When Cs2CaPb2Te4 (C2/m) is calculated with r2SCAN, the calculated direct gap Eg,dir is 1.108 eV.

Experiment gives unstrained InBr (Cmcm) a smallest direct gap of 2.33 eV (2 K, polarised reflection). When indium(I) bromide (Cmcm, #63) (-3% (010) biaxial strain) is calculated with HSEsol, the calculated direct gap Eg,dir is 1.381 eV.

In experiments on unstrained CaTiO3 (orthorhombic perovskite, Pnma), the smallest direct gap is 3.5 eV (Gamma-Gamma, approximate). When tetragonal calcium titanium oxide perovskite (uniaxial strain ∥ [001]: -1.5%) is calculated with SCAN0, the calculated direct gap Eg,dir is 4.931 eV.

When Cd5ZnSTe5 (P3m1, #156) is calculated with r²SCANh, the calculated direct gap Eg,dir is 1.264 eV.

When ordered Li4Sn0.5Ge0.5O4 (Amm2, #38) is calculated with DD-RSH-CAM, the calculated direct gap Eg,dir is 7.129 eV and the median photon energy hν for optical transitions is 13.99 eV.

We ran HSE06+D3 on GeIF3 (Cmc21, #36) (P = 3 GPa) and found that its calculated direct gap Eg,dir is 3.994 eV.

We ran DSH on Al2TeS4 (C2/m) (+4.5% shear strain between [010] and [100]) and found that its calculated direct gap Eg,dir is 3.103 eV.

In the lab, unstrained TiO2 (brookite, Pbca) shows a band gap of 3.0 eV. When brookite TiO2 (Pbca) (+1.5% uniaxial strain along [100], other dimensions held) is calculated with PBEsol, the calculated direct gap Eg,dir is 2.319 eV.

We ran r2SCAN on BaLaFeSnO6 (Pc) (spins alternating (001) planes) and found that its calculated direct gap Eg,dir is 1.592 eV.

When Hg3PbTe4 (P-43m, #215) is calculated with WC, the calculated direct gap Eg,dir is 1.002 eV.

We ran r²SCAN+SOC on Be2Zn3S3Te2 (R3m, #160) (shear strain of +5.4% between the [0001] and [1-100] directions) and found that its calculated direct gap Eg,dir is 0.780 eV.

When C16H10HgN4O2 (P-1, #2) (P = 1.5 GPa) is calculated with LDA, the calculated direct gap Eg,dir is 1.630 eV.